DFT results

With DFT (PBEsol), we obtain for Ba2AgO4 in I4/mmm a volume of 15.7 Å³/atom.

With HSE06 hybrid DFT, we obtain for Sr2LaTaO6 in R-3 a volume of 15.2 Å³/atom.

With DFT (PBEsol), we obtain for ordered Cd0.5Hg0.5Te in P-4m2, tetragonal a volume of 34.4 Å³/atom.

With r2SCAN meta-GGA, we obtain for CaZrO3 in R-3c a volume of 13.2 Å³/atom. Measurements on CaZrO3 (Pm-3m) find a volume of 12.99 Å³/atom (diffraction).

Calculations on Zn3PtSn8 in Pm-3m, cubic with HISS yield a volume of 24.2 Å³/atom.

Calculations on CaZr2Ir2 in I4/mmm, tetragonal (under biaxial strain of +1.5% in the (001) plane) with mBEEF yield a volume of 22.3 Å³/atom.

Calculations on NiAu2Ag in Cm, monoclinic with DFT (PBEsol) yield a volume of 15.3 Å³/atom.

Calculations on ordered Ca4NBiTe0.5Se0.5 in Amm2, orthorhombic with r²SCAN0 yield a volume of 25.8 Å³/atom.

Calculations on ordered Ga0.2Al0.8As in I-4, tetragonal with GFN1-xTB (tight binding) yield a volume of 22.1 Å³/atom.

Calculations on Na3Sr3AsSb2 in P-62m, hexagonal with DFT (PBEsol) yield a volume of 29.7 Å³/atom.

Calculations on PdSiTe in F-43m, cubic with HSE06 hybrid DFT yield a volume of 21.0 Å³/atom.

Calculations on ordered Hf0.5Zr0.5Re2 in F-43m, cubic with mBEEF yield a volume of 16.6 Å³/atom.

With r2SCAN meta-GGA, we obtain for CsCl-type CoGa (ε_[001] = +1%, uniaxial) a volume of 11.5 Å³/atom. In the lab, unstrained CoGa (Pm-3m) shows a volume of 11.92 Å³/atom (diffraction).

With OFR2, we obtain for BaMg2As2 in I4/mmm a volume of 25.0 Å³/atom.

Calculations on GaAl6P4As3 in R3m, rhombohedral with PET-OMat-S (machine-learned potential) yield a volume of 22.0 Å³/atom.

With optB88-vdW, we obtain for LaCoPoO6 in P312 a volume of 14.1 Å³/atom.

Calculations on Au2SnSb in R-3m, rhombohedral (under biaxial strain of +1.5% in the (11-20) plane) with r²SCAN+rVV10 yield a volume of 22.9 Å³/atom.

Calculations on ordered Hf0.5Ti0.5S2 in Imma, orthorhombic with DFT-LDA yield a volume of 19.6 Å³/atom.

With PET-OMAD-S (machine-learned potential), we obtain for ordered ZrIn0.5Al0.5 in Cmmm, orthorhombic a volume of 20.0 Å³/atom.

With MACE-MPA-0 (machine-learned potential), we obtain for Mg2LaSc3Zr2O2 in Fmmm, orthorhombic a volume of 19.7 Å³/atom.

With PET-OMat-S (machine-learned potential), we obtain for VWMo2Si8 in Pmmm, orthorhombic a volume of 13.4 Å³/atom.

Calculations on L12 HfPt3 in Pm-3m with MACE-MPA-0 (machine-learned potential) yield a volume of 16.3 Å³/atom. In experiments on HfPt3 (P63/mmc), the volume is 15.83 Å³/atom (diffraction).

Calculations on K2TaRuO6 in Fm-3m with SevenNet-0 (machine-learned potential) (remark: not the ground state) yield a volume of 12.7 Å³/atom.

With HISS, we obtain for C in Fd-3m a volume of 5.5 Å³/atom. In experiments on C (Fd-3m), the volume is 5.67 Å³/atom (323 K, diffraction).